Simulation summary

YBiIn2O6 (P-3m1) | PBEsol | V/N: 14.6 Å³/atom
orthorhombic ordered Sn0.125Si0.875 (Amm2, #38) | LAK | V/N: 22.2 Å³/atom
orthorhombic ordered Hf0.25Zr0.25Ti0.5Se2 (Pmm2, #25), biaxially strained by -1% in the (001) plane | PBEsol | V/N: 23.1 Å³/atom
3R-YCuO2, uniaxial strain ε = +0.5% along [0001] | PBE | V/N: 15.8 Å³/atom
hexagonal niobium nitride NbN (P63mc, #186) | SevenNet-0 (machine-learned potential) | shear modulus (VRH average): 40.08 GPa | E_Hill: 112.8 GPa | total energy with respect to the WC structure type: 244.3 meV/atom | Poisson's ratio ν_H in the Hill approximation: 0.407 | aggregate compressional wave velocity V_P: 6.220 km s⁻¹ | isotropic aggregate V_S: 2.461 km s⁻¹; vs experimental value: NbN (hexagonal epsilon-NbN, P63/mmc): shear modulus = 200.5 GPa (ceramic, 300 K, ultrasonic interferometry), Poisson's ratio = 0.272 (ceramic, 300 K, ultrasonic interferometry), longitudinal speed of sound = 8.77 km/s (ceramic, 300 K, ultrasonic interferometry), transverse speed of sound = 4.91 km/s (ceramic, 300 K, ultrasonic interferometry); NbN (hexagonal): Young's modulus = 480 GPa
hexagonal barium zirconium selenide BaZrSe3 (P63/mmc, #194) | PET-MAD-S 1.6 (machine-learned potential) | enthalpy of formation: -1.90 eV per atom
hexagonal TaSiC2 (P63mc, #186), at the lattice parameters of TiSiC2 | PBE | mean NN distance: 1.930 angstrom | average nearest-neighbor distance at the 4-coordinate Ta site: 2.049 angstrom
CdSnSeTe (R3m) | PBE | V/N: 28.5 Å³/atom
Si2CGe (P3m1), at 4 GPa | GFN1-xTB (tight binding) | V/N: 16.0 Å³/atom
monoclinic ordered LiTa0.5Nb0.5O3 (C2, #5), uniaxial strain ε = +1.5% along [010] | PBE (remark: doubtful) | average electron effective mass: 3.62 m₀
manganese bismuth telluride MnBi2Te4, freestanding sheet | PBEsol | VBM depth below vacuum: 4.71 eV
trigonal Pb2GeS3 (P-3m1, #164) | PBE | enthalpy of formation: -0.42 eV per atom